DFT results

compound	space group	case	functional	remark	result	measured
Hg3Ni	Cmme	-	DFT-r2SCAN	-	mass density 12.89 g/cm3; energy above the lowest-energy combination of other phases 41 meV atom⁻¹; E_coh 1.48 eV atom⁻¹; Fermi-level density of states 0.34 per eV per atom	-
BeS2Zn	Pna21	-	DFT-r2SCAN	-	volume per atom 16.8 Å^3/atom	-
Al2Cu2HgTe5(401) surface	C222	-	r²SCAN+rVV10	may be polar	γ_surf 0.52 J m⁻²	-
Ge4Ti5	Pnma	-	DFT-r2SCAN	-	net magnetization 0.00 μB per atom	-
CN4SiZr4(01-15) surface	R3m	-	DFT-r2SCAN	-	γ_surf 2.12 J m⁻²	-
N4O2Ti9(11-26) surface	P-3c1	-	DFT-r2SCAN	-	γ_surf 2.30 J m⁻²	-
BiSe2Ta	P-6m2	-	r²SCAN+rVV10	-	mass density 9.51 g/cm3; energy above the lowest-energy combination of other phases 34 meV atom⁻¹; E_coh 4.74 eV atom⁻¹; Fermi-level density of states 0.28 per eV per atom	-
CuKTe	P213	-	DFT-PBEsol	-	volume per atom 28.5 Å^3/atom	CuKTe (P63/mmc): volume 28.57 Å³/atom (diffraction)
Bi6O20PbS3	P-1	-	DFT-r2SCAN	-	enthalpy of formation -1.40 eV atom⁻¹	-
Al2GeNiO6(01-15) surface	R3	-	r²SCAN+U	may be polar	γ_surf 1.84 J m⁻²	-
Rh4Zn2SnGe	P4/mmm	(111) surface	r²SCAN+rVV10	-	γ_surf 1.87 J m⁻²	-
IrOsTaZn	F-43m	-	DFT-r2SCAN	-	volume per atom 14.8 Å^3/atom	-
O6Te2Ti	C2	-	DFT-HSE06	-	net magnetization 0.00 μB per atom	-
GeNi8Si12Zn3	I-4m2	-	DFT-r2SCAN	-	bulk elastic modulus 159 GPa	-
wurtzite mercury(II) sulfide	P63mc	-	DFT-HSE06	-	calculated direct gap E_g^dir 0.46 eV; calculated E_g^SOC 0.43 eV	HgS (P3121): band gap 2.0 eV (red form); HgS (phase not stated): band gap 2.0 eV (pigment vermilion)
B-V2O5	C2/c	(111) surface, on: anion	r²SCAN+U	-	anion-site hydrogen adsorption energy ΔE_ads -1.25 eV	-
Cd2ISb3	C2/c	-	an optimally tuned hybrid (PBE-based, with a spin-orbit correction)	-	calculated energy difference ΔE_g between the smallest direct and fundamental band gaps using the optimally tuned (OT) hybrid 0.18 eV	-
Ge7Re3	Cmcm	-	DFT-r2SCAN	-	enthalpy of formation 0.03 eV atom⁻¹	-
Au3Pt5Zn4(001) surface	P2/m	-	RPBE	-	DFT-RPBE adsorption energy E_ads of H -0.10 eV; DFT-RPBE adsorption energy E_ads of S -0.14 eV; ΔE_H* − ΔE_S* (RPBE) 0.04 eV	-
As2GaNaSr3Te2	P21/c	neutral vacancy on the Te sublattice, Te-rich	r²SCAN+rVV10	-	ΔE_f 4.47 eV	-
Sb2ScY(10-14) surface	R-3m	slab: large	DFT-r2SCAN	-	E_ad of H using r²SCAN 0.80 eV; CO adsorption energy using the regularized-restored SCAN (r²SCAN) functional -0.77 eV; ΔE(H*) − ΔE(CO*) computed with r2SCAN 1.57 eV	-
ScIn2Se4	R-3m	-	vdW-DF-cx	-	E_exfol 21.4 meV/Å^2	-
MgMo2Si2	P4/mbm	slab: large	DFT-r2SCAN	+3.58 eV on another face	r2SCAN adsorption energy of C relative to that of O 3.01 eV	-
TiW	Pm-3m	-	DFT-r2SCAN	-	enthalpy of formation 0.14 eV atom⁻¹	-